Computed values

[PET-OMat-S (machine-learned potential)] Cd4SnSe5 (I4/mmm): formation energy = -0.47 eV/atom
[PET-OMat-S (machine-learned potential)] Co₃GeSi₂ (Cmmm), (010)-plane biaxial strain: -2%: volume = 11.3 Å³/atom
[revPBE] InGaO₃ (R3c) (remark: without LO-TO splitting): highest phonon wavenumber at q = 0 (without LO–TO splitting) = 587 1/cm
[PET-OMAD-S (machine-learned potential)] Rb₃BrI₂ (P4/mmm): lowest q = 0 optical phonon frequency ν_opt (minus sign if imaginary) = 27.25 1/cm
[SCAN] chalcopyrite magnesium silicon phosphide, uniaxial strain ∥ [001]: +1.6%, transverse dimensions constant: calculated electronic band gap = 1.73 eV; vs observed: unstrained MgSiP2 (chalcopyrite, I-42d): band gap 2.34 eV (UV-vis-NIR transmittance)
[DFT (PBE)] ScInN₂ (Pm): effective mass of electrons = 0.35 m0
[DFT (PBE)] Ti₂Si₂N₄SO (Cm), (001)-plane biaxial strain: -1%: calculated electronic band gap = 1.95 eV
[GW (G0W0@PBE)] 1T-HfS2 (P-3m1), +1.12% shear strain between [1-100] and [11-20]: calculated smallest valence-to-conduction band gap at the same k-point = 2.821 eV